| formula | symmetry | case | expt. | theory | remark | result |
|---|---|---|---|---|---|---|
| Y2Zn2In intermetallic | P4/mbm | neutral indium on the yttrium site, 30-atom simulation cell | - | hybrid DFT (HSE06) | - | near-Fermi-level density of states (DOS, window half-width ≈ 0.4 eV) 0.512 states/eV per atom |
| Ra2TeF2(100) surface | I4/mmm | thickness t = 8.9 Å | - | DFT (r2SCAN) | - | ionization potential (IP) 2.3 eV |
| ordered PbSe0.5Te0.5 | Pmm2 | substitutional phosphorus impurity at the selenium site, 1/8 substitution | - | hybrid DFT (HSE06) | doubtful: it includes the strain energy of another functional's geometry | substitution energy 2.3 eV |
| potassium strontium zinc sulfide (K2SrZn2S4) | C2/m | (010) face, thickness t = 4.0 Å | - | PBEsol+D3(BJ) | - | E_vac − E_CBM 1.3 eV |
| Ga3NPSb(010) surface | Cm | thickness t = 7.5 Å | - | r2SCAN+SOC | - | E_vac − E_CBM 3.7 eV |
| TiPdNiAl intermetallic | F-43m | neutral titanium vacancy, 32-atom simulation cell | - | SCAN | - | near-Fermi-level density of states (DOS, window half-width ≈ 0.4 eV) 0.606 states/eV per atom |
| ordered In0.4Ga0.4Al0.2N | Cm | neutral gallium self-interstitial, 30-atom simulation cell | - | hybrid DFT (HSE06) | - | calculated largest eigenvalue gap in the neighborhood of the Fermi level 1.072 eV; calculated occupied-unoccupied gap 0.000 eV |
| Eu5Pd2 intermetallic | C2/c | (001) face, thickness t = 7.6 Å | - | DFT-PBEsol | - | surface formation energy 0.8 J/m² |
| TiTaSn intermetallic | I4/mmm | (001) face, thickness t = 21.9 Å | - | hybrid DFT (HSE06) | doubtful: it includes the strain energy of another functional's geometry | surface formation energy 1.0 J/m² |
| AuCu | I41/amd | - | AuCu (P4/mmm): volume 14.39 Å³/atom (diffraction) | EAM (force field) | - | V/N 14 Å3/atom |
| Ag2LiPO4 | I-4 | - | - | vdW-DF3-opt1 | - | V/N 12 Å3/atom |
| calcium silver sulfide (CaAg2S2) | P-3m1 | - | - | HISS | - | calculated band gap E_g 2.4 eV |
| CsF2 | - | (001) film, about 11 Å thick, with Br for the outermost F | - | hybrid DFT (HSE06) | doubtful: the average over energy may be far from the value at the Fermi level itself, and can even change the other way | near-Fermi-level density of states (DOS, window half-width ≈ 0.2 eV) 1.083 states/eV per atom |
| EuPtGe3 | I4mm | - | saturation moment per atom 1.3 μB (BaNiSn3-type tetragonal, single crystal, in a saturating field, 1.85 K, magnetisation) | DFT-PBEsol | - | magnetic moment 1.3 Bohr magnetons per atom |
| Ti8Nb intermetallic | I4/mmm | (110) face, thickness t = 12.3 Å | - | vdW-DF3-opt1 | doubtful: it includes the strain energy of another functional's geometry | surface formation energy 1.9 J/m² |
| Hf3Rh2In3 | P31m | Ga substituting for In, 1 in 18 | - | r2SCAN+SOC | - | near-Fermi-level density of states (DOS, window half-width ≈ 0.4 eV) 0.415 states/eV per atom |
| Ti2Cu3Al3 intermetallic | Pmmm | substitutional mercury impurity at the aluminum site (site 2 of 3), 1/12 substitution | - | hybrid DFT (HSE06) | doubtful: it includes the strain energy of another functional's geometry | substitution energy 1.2 eV |
| ordered GaP0.6As0.4(100) surface | Imm2 | thickness t = 5.9 Å | bulk GaP0.6As0.4 (alloy, F-43m): band gap 2.1 eV (300 K) | DFT-PBEsol | - | calculated band gap E_g 0.2 eV |
| zirconium niobium carbide (Zr2Nb5C3) | R-3m | neutral zirconium vacancy, 40-atom simulation cell | - | DFT (r2SCAN) | - | mean outward NN displacement Δr around the defect -0.020 Å; maximum host-atom displacement 0.083 Å |
| nickel rhenium oxide (NiRe2O8) | P-3m1 | atomically thin sheet, number of layers: 1 | - | HISS | - | E_vac − E_CBM 4.3 eV |
| hafnium titanium germanide (HfTiGe) | I4/mmm | - | - | MACE-MPA-0 (machine-learned potential) | - | lowest optical-branch frequency at the BZ center (negative for an imaginary mode) 86.40 cm^-1 |
| magnesium silver indium sulfide (Mg2AgInS4) | I-42m | substitutional bismuth impurity at the sulfur site, 25% Bi-doped | - | AM05 | - | calculated occupied-unoccupied gap 0.000 eV |
| scandium arsenide (Sc5As3) | P6_3/mcm | neutral arsenic self-interstitial, arsenic-rich, 32 atoms/cell | - | r2SCAN+SOC | - | E_f -1.5 eV |
| Mg6Si2SO | C2/m | - | - | DFT (r2SCAN) | doubtful: the gap is so narrow that the bands may be inverted | directionally averaged hole effective mass (harmonic mean) 0.244 m_0 |